Simulation summary

r2SCAN meta-GGA gives scheelite-type CaMoO4 (-1% (001) biaxial strain) a cell volume per atom of 13 A^3/atom. In the lab, unstrained CaMoO4 (I41/a) shows a volume of 12.99 Å³/atom (298 K, diffraction).